First-principles data

## Ti2NbC (titanium niobium carbide) [C2/m], (100) facet, 9.9 Å thick
DFT-r2SCAN results
mean nearest-neighbour distance: 2.235 Å
separation of the film's two opposite outermost atomic planes: 8.375 Å
smallest interatomic separation: 2.078 Å

## triclinic CuWO4 [P-1], Cd substituting for W, 1 in 4
revM11 results
remark: not the ground state; doubtful
calculated largest energy gap near the Fermi level: 6.479 eV
expt.: undoped CuWO4 (triclinic, wolframite-related, P-1): band gap 2.3 eV (300 K, optical absorption)

## RuCoNiCu2Al5 [Amm2]
optB88-vdW results
remark: doubtful: it includes the strain energy of another functional's geometry
RuNi2Cu2Al5–RuCo2Cu2Al5 mixing energy (Amm2 endmembers as reference): -6.198 meV atom⁻¹

## ScPS4 [P-1], sheet, 1 layer
GLLB-SC results
electron band mass: 1.05 m_0

## RbMnO2 [P-1], S substituting for O (site 4 of 6), 1 in 12
PBEsol+DMFT results
remark: not the ground state
largest lasting magnetic moment of any d shell in the paramagnetic regime: 3.916 μB
largest instantaneous d-shell moment m_inst: 4.009 μB

## ZrCu2In, (110) film, about 9 Å thick, with Co for the outermost Cu
DFT-HSE06 results
calculated electronic band gap: 0.0 eV

## B11 TiAg [P4/nmm], Mg substituting for Ti, 1 in 16
DFT-r2SCAN results
unit-cell edge length a: 2.891 Å
c-axis lattice parameter: 8.243 Å
avg. dopant–NN distance (12 neighbors): 2.890 Å
volumetric strain based on volume per atom: 0.537 %

## BaV2CoO8 (barium vanadium cobalt oxide) [P-3], (10-10) facet, 13.4 Å thick
r²SCAN+rVV10 results
net spin moment: 0.3 μB/atom

## Ti4C2AsP [P-6m2]
PET-OMat-S (machine-learned potential) results
arithmetic mean of the Voigt and Reuss shear moduli: 111.1 GPa
E_VRH: 274.1 GPa
elastic modulus C11: 277.6 GPa
elastic modulus C12: 94.12 GPa
elastic modulus C13: 125.2 GPa
elastic modulus C33: 311.0 GPa

## Mg-Ti-Zn compound MgTiZn [P4/nmm]
DFT-PBEsol results
frequency of the lowest Γ-point optical mode (negative values denote imaginary frequencies): 104.1 cm-1

## MgMn2O4 [Fddd], Ti substituting for Mn, 1 in 8
BLYP results
total magnetization of the cell: 3 μB
largest atomic spin magnetic moment: 4.151 μB

## Ga2AlBN4 [P-42m], In substituting for B, 1 in 4
DFT-r2SCAN results
unit-cell edge length a: 4.331 Å
c-axis lattice parameter: 4.331 Å
avg. dopant–NN distance (4 neighbors): 2.118 Å
volumetric strain based on volume per atom: 5.941 %

## K4HgP2 [R-3m], (11-20) surface, 5.6 Å film
PBE0@PBE results
calculated electronic band gap: 1.8 eV

## LaPt2Ge (lanthanum platinum germanide) [Pnma], (100) facet, 7.6 Å thick
HISS results
calculated electronic band gap: 0.0 eV

## Zr4C3O [Cmmm], P_O defect, 1 of 4 replaced
DFT-HSE06 results
remark: doubtful: it includes the strain energy of another functional's geometry
ΔE_sub: 4.0 eV

## Na2Ba2UO2S4 [P-1], P_O defect, 1 of 6 replaced
DFT-HSE06 results
remark: doubtful
calculated largest energy gap near the Fermi level: 1.491 eV